At the GW (G0W0 from PBE) level, half-Heusler TaFeSb (+1.5% uniaxial strain along [110]) shows a computed energy gap of 0.55 eV. Measurements on unstrained TaFeSb (F-43m) find a band gap of 0.53 eV (room-temperature FTIR reflectance).